{"formula": "BaZnF4", "sg": "Cmc21", "xc": "revPBE", "formation energy [eV per atom]": -3.0}
{"formula": "NiNb2O6", "sg": "Pbcn", "observed": "volume 11.09 Å³/atom (diffraction)", "xc": "DFT (r2SCAN)", "volume [Å³ per atom]": 11}
{"formula": "orthorhombic sodium ferrite", "sg": "Pna21", "observed": "volume 13.60 Å³/atom (diffraction)", "xc": "LAK", "volume [Å³ per atom]": 14}
{"formula": "cubic SrF2", "sg": "Fm-3m", "observed": "a = 5.8 Å (300 K)", "xc": "r2SCAN0", "lattice constant a [Å]": 5.767}
{"formula": "tetragonal lithium tetraborate", "sg": "I41cd", "observed": "formation enthalpy -3374.4 kJ/mol (tetragonal, 298 K)", "xc": "r2SCAN+rVV10", "formation energy [eV per atom]": -2.6}
{"formula": "A15 V3Ir", "observed": "a = 4.785 Å (Cr3Si type)", "xc": "DFT-PBE", "lattice constant a [Å]": 4.782}
{"formula": "cubic ytterbium hexaboride", "sg": "Pm-3m", "xc": "r2SCAN+D3", "volume [Å³ per atom]": 10}
{"formula": "rocksalt zirconium carbide", "observed": "bulk modulus 220 GPa (single crystal, 298 K)", "xc": "r2SCAN+D3", "bulk modulus [GPa]": 235}
{"formula": "orthorhombic SrMgSnSe4", "sg": "Fdd2", "xc": "MS2", "formation energy [eV per atom]": -1.2}
{"formula": "lithium fluoride", "observed": "a = 4.028 Å (single crystal, from 2d of (200))", "xc": "vdW-DF-cx", "lattice constant a [Å]": 4.050}
{"formula": "rhombohedral potassium metaborate", "sg": "R-3c", "observed": "formation enthalpy -994.96 kJ/mol (298 K)", "xc": "HSE06+D3", "formation energy [eV per atom]": -2.4}
{"formula": "β-brass (CuZn)", "sg": "Pm-3m", "observed": "shear modulus 36.9 GPa (298 K, Hill average of single-crystal elastic constants, ultrasonic), Poisson's ratio 0.356 (298 K, adiabatic, Hill average of single-crystal elastic constants, ultrasonic), C11 129 GPa (B2, single crystal, 298 K), C12 109.6 GPa (0 K, ultrasonic pulse-echo down to 4.2 K); CuZn (bcc): Young's modulus 98.067 GPa (polycrystal)", "xc": "r2SCAN+rVV10", "isotropic shear modulus [GPa]": 42.1, "isotropic Young's modulus [GPa]": 115, "isotropic Poisson's ratio": 0.365, "elastic constant C11 [GPa]": 154, "elastic constant C12 [GPa]": 136, "elastic constant C13 [GPa]": 136}